Computed values

Task: estimate the GGA-PBE result for a neutral Li-on-Ta antisite (Li_Ta) in rhombohedral ordered LiTa₀.₅Nb₀.₅O₃ (space group R3) (40-atom supercell).
Answer: mean radial displacement of the defect's first coordination shell (positive outward) 0.110 Å and largest atomic shift in the host crystal 0.270 Å

Task: estimate the DFT-LDA result for Se replacing Sb (Se_Sb) (site 3 of 6) in trigonal ordered In₀.₅Al₀.₅Sb (space group P3m1) (substitution level 1/18) (remark: doubtful: it includes the strain energy of another functional's geometry).
Answer: energy of substitution -0.18 eV

Task: estimate the GGA-PBE result for a neutral Sc-on-Y antisite (Sc_Y) (site 2 of 2) in rhombohedral LaY₂ScO₆ (space group R3) (vs. pure elements, 40 atoms/cell).
Answer: E_f -0.01 eV

Q: What does PET-OMAD-S+D3(BJ) (machine-learned potential) give for monoclinic BiSbTe₃ (space group P2/m)?
A: The bulk modulus is 45 GPa.

Q: What does GGA-PBEsol give for trigonal InGaAlSb₃ (space group P3m1)?
A: The length of lattice vector a is 4.434 Å and the lattice parameter c is 10.87 Å.

Task: estimate the HSE06 hybrid DFT result for a sheet of graphite (C) (space group P63/mmc) (1 layer) (remark: doubtful).
Answer: E_vac − EF 4.29 eV
When C (single-layer graphene, P63/mmc) is measured, the work function is 4.57 eV (monolayer).

Task: estimate the GGA-PBE result for rhombohedral K₃Au₃Sb₂ (space group R3̄m).
Answer: E_f -0.48 eV per atom

Q: What does GGA-PBEsol give for a neutral vacant P site (Va_P) (next to 3 Al and 1 In) in trigonal In₂AlP₃ (space group P3m1) (vs. pure elements, 24 atoms/cell) (remark: doubtful: it includes the strain energy of another functional's geometry)?
A: The E_f is 3.38 eV.

Task: estimate the LAK result for trigonal PtS₂ (space group P3̄m1).
Answer: computed smallest valence-to-conduction band gap at the same k-point 1.139 eV

Q: What does HSE06@PBE give for orthorhombic WO₂Cl₂ (space group Pmc2₁)?
A: The computed band gap is 3.27 eV.
When WO2Cl2 (Cc) is measured, the band gap is 2.8 eV (UV-vis diffuse reflectance).

Q: What does r2SCAN meta-GGA give for the (110) facet of tetragonal MnFePtNi (space group P4mm) (11.4 Å thick film)?
A: The density of states N(E) averaged over approximately EF ± 0.2 eV is 0.614 states/eV per atom, the spin polarization near EF is -44.13 % and the largest atomic spin magnetic moment is 4.122 Bohr magnetons.

Task: estimate the GGA-PBE result for the (101̄1) facet of rhombohedral GeSb₂Te₄ (space group R3̄m) (7.3 Å thick film).
Answer: E_vac − EF 4.45 eV

Task: estimate the mBJ result for a neutral Ga-on-In antisite (Ga_In) in CuPt-ordered In₀.₅Ga₀.₅As (28-atom supercell).
Answer: computed widest DOS gap near the Fermi level EF 0.656 eV and computed energy gap between occupied and unoccupied states 0.656 eV
In the lab, In0.5Ga0.5As (alloy) shows a band gap of 0.8 eV (polycrystal, 100 K, direct, n = 5e16 to 2.5e18 cm-3, photoconductivity).

Task: estimate the HSE06 hybrid DFT result for a freestanding sheet of monoclinic InAlS₃ (space group Cm) (1L) (remark: doubtful).
Answer: conduction band minimum below the vacuum level 4.95 eV

Task: estimate the r2SCAN meta-GGA result for the (110) facet of monoclinic W₆C₅ (space group C2/m) (4.4 Å thick film).
Answer: density of states N(E) averaged over approximately EF ± 0.2 eV 0.472 states/eV per atom

Q: What does DFT-LDA give for the (100) surface of WMoSi4 (space group Cmmm) (9.0 Å film)?
A: The density of states N(E) averaged over approximately EF ± 0.2 eV is 0.468 states/eV per atom.